Sr2ScIn3O8 (space group #166), lattice fixed to that of Sr2In3GaO8 by rev-vdW-DF2 => calculated smallest direct gap 2.236 eV
GaAs5Se6Te3 (space group P3m1), +1.5% biaxial strain in the (0001) plane by MACE-MPA-0+D3(BJ) (machine-learned potential) => energy relative to the unstrained cell 2.454 meV/atom, mean in-plane stress, positive in tension 1.086 GPa
Ca2PtAu (space group #38), under uniaxial strain of -1.2% in the [100] direction by vdW-DF2 => density of states within about 0.2 eV of the Fermi level 0.384 states/eV per atom, mean Fermi velocity 6.397 10⁵ m/s, energy relative to the unstrained cell 0.533 meV/atom, uniaxial stress, positive in tension -0.475 GPa
C7H13Cl2N (space group #19) by HISS => calculated band gap 7.15 eV
C6H5FN2 (space group #2), at 1.5 gigapascals by HSE06+BSE => binding energy of the lowest direct exciton 1.946 eV, energy of the lowest bright exciton 3.138 eV
orthorhombic SiS2 (space group Ibam), +2% uniaxial strain along [001], other dimensions held by r2SCAN => calculated smallest direct gap 3.697 eV
Al2LiAgO4 (space group #187) by r2SCAN+D4 => volume 10.3 Å³ per atom
C22H4F8O2 (space group P-1), at 2 GPa by PET-MAD-S 1.6+D3(BJ) (machine-learned potential) => lowest optical phonon at the zone centre (negative if imaginary) 47.53 cm⁻¹
Ni5B2 (space group #65), ISPIN = 1 by r2SCAN => density of states within about 0.4 eV of the Fermi level 0.904 states/eV per atom, energy relative to the ferromagnetic start 24.44 meV per Ni atom
FeP3O7 (space group #20) by PBEsol (remark: not the ground state; doubtful) => formation energy -1.11 eV per atom
AuBiS2 (space group #166), lattice fixed to that of AgBiS2 by PBEsol => density of states within about 0.2 eV of the Fermi level 0.189 states/eV per atom, mean Fermi velocity 5.585 10⁵ m/s
MgTiNi4 (space group #216) by LDA => volume 11.9 Å³ per atom
In3GaN3Sb (space group #156), under uniaxial strain of +0.5% in the [0001] direction by r2SCAN+rVV10 => volume 18.5 Å³ per atom
K4IrS4 (space group #12) by r2SCAN (remark: not the ground state; without LO-TO splitting) => highest zone-center phonon 380 cm⁻¹
TiCrIr6 (space group #187) by r2SCAN => formation energy -0.46 eV per atom
V2Ga (space group #63) by r2SCAN (remark: doubtful: two programs disagree under PBEsol) => extinction coefficient at 589 nm 3.372
X2-Y2SiO5 (space group C2/c), +1.5% biaxial strain in the (010) plane by CAM-B3LYP => calculated smallest direct gap 9.589 eV; vs experimental value: unstrained Y2SiO5 (C2/c): optical gap 6.69 eV (8 K)
Ti2ScN (space group #160) by MACE-MPA-0 (machine-learned potential) => elastic constant C44 38.93 GPa, Poisson's ratio (Hill average) 0.288, longitudinal speed of sound in a polycrystal 7.086 km/s, transverse speed of sound in a polycrystal 3.865 km/s, elastic Debye temperature 521.6 K
CdIr2Ga2 (space group #127) by PBEsol => calculated band gap 0.00 eV
CuInSe2 (space group Ima2), C2 order by PBEsol => volume 24.0 Å³ per atom; vs experimental value: CuInSe2 (I-42d): volume 24.30 Å³/atom (293 K, diffraction)
ScMnGe (space group #129) by optPBE-vdW => formation energy -0.56 eV per atom
TlNbOBr4 (space group #5), +1.6% equibiaxial strain in (010) by r2SCAN+rVV10 => lattice constant a 13.28 Å, lattice constant b 3.949 Å, lattice constant c 7.788 Å, density 5.401 g/cm³, mean distance to the nearest neighbour 2.448 Å, shortest distance from Br to its first shell of neighbours 2.556 Å; vs experimental value: TlNbOBr4 (C2): a = 13.049, b = 4.027, c = 7.706 Å (crystal structure determination, on the paper's own axes)
Mn4Fe2PbSi (space group #115) by PBEsol (remark: doubtful) => formation energy 0.04 eV per atom
HfGeSi2O8 (space group #143), -0.8% equibiaxial strain in (0001) by PBEsol => hole mass (harmonic mean over directions) 2.390 m_e, energy relative to the unstrained cell 0.568 meV/atom, mean in-plane stress, positive in tension -0.331 GPa
Pb4SSe2Te (space group #12), -1.5% equibiaxial strain in (001) by r2SCAN => electron effective mass 0.15 electron masses
MoRu3Ni2 (space group Amm2) by OFR2 => density of states within about 0.2 eV of the Fermi level 1.047 states/eV per atom
Ru4NiCu3Al8 (space group Amm2) by PBEsol => volume 12.9 Å³ per atom
MgVO3 (space group #63) by PBEsol => formation energy -2.61 eV per atom
SnCd3Se4 (space group P2/c) by r2SCAN => volume 24.0 Å³ per atom
ScInTe2 (space group #166) by MACE-MPA-0 (machine-learned potential) => elastic constant C44 21.95 GPa, Poisson's ratio (Hill average) 0.218, longitudinal speed of sound in a polycrystal 3.108 km/s, transverse speed of sound in a polycrystal 1.866 km/s, elastic Debye temperature 195.2 K
15R-SiC (space group R3m), +1.6% uniaxial strain along [1-100] by LDA => electron effective mass 0.35 electron masses; vs experimental value: unstrained SiC (15R, R3m): electron mass 1 m_e
BaCaTaNbO6 (space group #216), under uniaxial strain of +2% in the [001] direction by r2SCAN => density of states within about 0.2 eV of the Fermi level 0.268 states/eV per atom, energy relative to the unstrained cell 4.959 meV/atom, uniaxial stress, positive in tension 5.804 GPa